DFT results

ordered Hf0.5Zr1.5Pd (P4mm, no. 99), external pressure of 4 GPa
functional: r2SCAN+SOC
cell volume per atom: 19.3 A^3/atom

InGaSbN (P4/nmm, no. 129)
functional: HISS
cell volume per atom: 20.0 A^3/atom

Mn3Fe2NiAl6 intermetallic (Cmmm, no. 65)
functional: MACE-MPA-0 (machine-learned potential)
cell volume per atom: 12.5 A^3/atom

Ta3Ir intermetallic (Pm-3n, no. 223)
functional: DFT (LDA)
cell volume per atom: 16.3 A^3/atom

ordered Mg0.5Cd0.5Te (P-4m2, no. 115)
functional: PET-OMAD-S+D3(BJ) (machine-learned potential)
cell volume per atom: 32.5 A^3/atom

nickel aluminum silicide Ni5Al4Si (P4/mmm, no. 123)
functional: DFT (r2SCAN)
cell volume per atom: 11.6 A^3/atom

TlBiS2 (R-3m)
functional: DFT (r2SCAN)
cell volume per atom: 27.3 A^3/atom
experimental value: volume 26.59 Å³/atom (295 K, diffraction)

SrMg4 intermetallic (Fmmm, no. 69)
functional: hybrid DFT (HSE06)
cell volume per atom: 30.1 A^3/atom
experimental value: SrMg4 (P63/mmc): volume 30.15 Å³/atom (diffraction)

sodium platinum telluride NaPt2Te3 (R-3m, no. 166)
functional: r2SCAN0
cell volume per atom: 27.7 A^3/atom

ordered PbSnS0.5Se1.5 (Pmm2, no. 25), -0.75% axial strain in the [010] direction
functional: DFT-PBEsol
cell volume per atom: 26.4 A^3/atom

KMg2Cd2P3 (R-3m)
functional: r2SCAN+D4+SOC
cell volume per atom: 23.5 A^3/atom

MgCd2S2Se (Imm2, no. 44)
functional: DFT (r2SCAN)
cell volume per atom: 25.6 A^3/atom

CdCN2 (R-3m, no. 166)
functional: PET-OMAD-S (machine-learned potential)
cell volume per atom: 13.1 A^3/atom
experimental value: volume 13.10 Å³/atom (diffraction)

half-Heusler ErPtSb
functional: DFT (r2SCAN)
cell volume per atom: 23.4 A^3/atom

ordered ZnSe0.5Te0.5 (P-4m2, no. 115), +1% axial strain in the [001] direction
functional: Stillinger-Weber (force field)
cell volume per atom: 25.7 A^3/atom

Bi2O2S (P-3m1), +1% biaxial strain in the (0001) plane
functional: DFT (r2SCAN)
cell volume per atom: 18.7 A^3/atom

AgCuHgSnS4 (I-4, no. 82), +1% isotropic strain within the (100) plane
functional: DFT (r2SCAN)
cell volume per atom: 23.1 A^3/atom

ScNbO4 (Pnc2)
functional: DFT-PBEsol
cell volume per atom: 11.5 A^3/atom

Ca2Mg3InZn4 intermetallic (C222, no. 21)
functional: PET-OMAD-S (machine-learned potential)
cell volume per atom: 21.7 A^3/atom

ordered Ta0.5Nb2.5Si (P-4m2, no. 115)
functional: DFT (r2SCAN)
cell volume per atom: 16.6 A^3/atom

TaCuAl intermetallic (P4/nmm, no. 129)
functional: DFT-PBEsol
cell volume per atom: 15.1 A^3/atom

chromium molybdenum vanadium nitride Cr2MoVN4 (P3m1, no. 156), +2.4% isotropic strain within the (0001) plane
functional: DFT-PBEsol
cell volume per atom: 8.8 A^3/atom

magnesium copper fluoride MgCuF4 (P2_1/c, no. 14)
functional: WC
cell volume per atom: 11.3 A^3/atom

GeSi3 (P-4m2), at 6 GPa
functional: DFT (LDA)
cell volume per atom: 19.3 A^3/atom